First-principles data

(010) PdSe2 surface (Pa-3, cubic), 6.0-Å-thick slab by vdW-DF-cx (remark: doubtful) => work function 5.13 eV [expt.: PdSe2 (puckered pentagonal layered, Pbca): work function 4.88 eV (film, 20 layers, Kelvin probe force microscopy)]
blue gold (AuIn2), W-on-Au substitution, 1 out of 8 by rev-vdW-DF2 => density of states within about 0.4 eV of the Fermi level 0.400 states/eV per atom
Nd2O2S (P-3m1), (10-11) surface, 6.0 Å film by PBEsol => mean distance to the nearest neighbour 2.278 Å, distance between the film's outermost nuclei 4.733 Å, shortest distance between two atoms 2.112 Å
Pd3TlH (Pm-3m, cubic), Pb-on-Tl substitution, 1 out of 7 by PBEsol+DMFT => largest lasting moment of a d shell in the paramagnet 0.018 μB, largest instantaneous moment of a d shell 0.679 μB
(010) Cu2SnS3 surface (Imm2, orthorhombic), 22.8-Å-thick slab by HSE06 (remark: doubtful) => calculated band gap 0.65 eV
La2FeAlO6 (I4/m, tetragonal) by AM05+U (remark: not the ground state) => largest spin moment on one atom 4.252 μB
(110) Sc3Ru2Pt surface (P4/mmm, tetragonal), 9.1-Å-thick slab by MACE-MPA-0 (machine-learned potential) => surface energy 1.67 J/m2
Ca2MgCu4 (I4/mcm, tetragonal) by r2SCAN => lattice constant a 7.464 Å, lattice constant c 10.29 Å, density 4.156 g/cm³, mean distance to the nearest neighbour 2.594 Å, shortest distance between two atoms 2.355 Å
GaAl3PSb3 (R3m) by PBEsol (remark: without LO-TO splitting) => highest zone-center phonon 418 cm-1
Bi4V2O11 (P-1, triclinic), Mo-on-vanadium substitution, 1 out of 4 by PBEsol => substitution energy 2.29 eV
CaRuO4 (I41, tetragonal), neutral interstitial Cu, 24-atom supercell by HSE06 => calculated widest gap near the Fermi level 1.323 eV, calculated gap between filled and empty levels 1.323 eV, net spin moment of the cell 1 μB, largest spin moment on one atom 0.983 μB
Ru2CoCuAl4 (P4mm), (110) surface, 4.2 Å film by HSE06 (remark: doubtful) => magnetic moment 0.25 μB/atom
SnSi9 (Cm), In substituting for Si (site 4 of 5), 1 in 45 by PET-OMAD-S (machine-learned potential) => substitution energy 0.77 eV
ordered PtS0.75Se1.25, 2D sheet by PBEsol (remark: doubtful) => electron affinity 4.36 eV
(010) ordered In0.5Al0.5Sb surface (Cm, monoclinic), 11.2-Å-thick slab by r2SCAN+D3(BJ) (remark: doubtful: it includes the strain energy of another functional's geometry) => surface energy 0.51 J/m2
Yb2RuH6 (Fm-3m, cubic), neutral interstitial He, 36-atom supercell by SCAN+rVV10 (remark: 4f levels left out) => calculated widest gap near the Fermi level 3.071 eV, calculated gap between filled and empty levels 3.071 eV
LaCoGe3 (I4mm), In substituting for Ge (5-fold site), 1 in 15 by r2SCAN => density of states within about 0.4 eV of the Fermi level 0.380 states/eV per atom
(010) VNbO4 surface (Cmm2, orthorhombic), 10.0-Å-thick slab by HSE06 => calculated band gap 0.00 eV
NbS (P3m1, trigonal), vanadium-on-Nb substitution, 1 out of 18 by MS1 (remark: doubtful: it includes the strain energy of another functional's geometry) => substitution energy 0.20 eV
KGeTe3 (P-1, triclinic) by HSE06 => calculated widest gap near the Fermi level 1.311 eV, calculated gap between filled and empty levels 1.311 eV
YHBrI (P63mc, hexagonal), 2D sheet, 1L by rVV10 => cleavage energy 0.30 J/m2
Al6P2AsSb3 (P3m1, trigonal), neutral P vacancy (site 2 of 2), 48-atom supercell, elemental reference states by optB88-vdW (remark: doubtful: it includes the strain energy of another functional's geometry) => formation energy 3.00 eV
Co5Pt7 (Cm, monoclinic), neutral Pt-on-Co antisite defect (site 3 of 5), in the platinum-rich limit, using a cell of 36 atoms by MACE-MPA-0 (machine-learned potential) => formation energy -0.14 eV
rock-salt YSe (Fm-3m, cubic), Te-on-Se substitution, 1 out of 27 by HSE06 => density of states within about 0.4 eV of the Fermi level 0.398 states/eV per atom
orthorhombic SrZrO3 (Pnma, orthorhombic), Ta-on-Zr substitution, 1 out of 8 by MACE-MPA-0 (machine-learned potential) => substitution energy 1.09 eV
BeTlCl3 (C2/m, monoclinic) by PBEsol => shear modulus (Hill average) 6.10 GPa, Young's modulus (Hill average) 15.82 GPa, Poisson's ratio (Hill average) 0.297, longitudinal speed of sound in a polycrystal 2.205 km/s, transverse speed of sound in a polycrystal 1.185 km/s
Hf3Zr3Al2C2 (Cm, monoclinic) by r2SCAN => formation energy -0.71 eV/atom
(010) In2S3 surface (P21/m, monoclinic), 13.6-Å-thick slab by r2SCAN => calculated smallest direct gap 1.737 eV [expt.: bulk In2S3 (β, I41/amd): smallest direct gap 2.03 eV (300 K, optical)]
Nb2RhAl3 (P63/mmc), (10-10) surface, 13.5 Å film by r2SCAN => surface energy 1.99 J/m2
CaLaSe2 (I41/amd, tetragonal), S-on-Se substitution, 1 out of 16 by PBEsol => substitution energy -0.32 eV
C38-type MnAlGe, Si-on-Ge substitution, 1 out of 8 by optPBE-vdW => density of states within about 0.4 eV of the Fermi level 0.532 states/eV per atom, spin polarisation near the Fermi level -40.74 %, net spin moment of the cell 13.98 μB, largest spin moment on one atom 1.827 μB
(100) SrRuPF surface (P4/nmm, tetragonal), 6.0-Å-thick slab by r2SCAN => mean distance to the nearest neighbour 2.330 Å, distance between the film's outermost nuclei 4.088 Å, shortest distance between two atoms 2.251 Å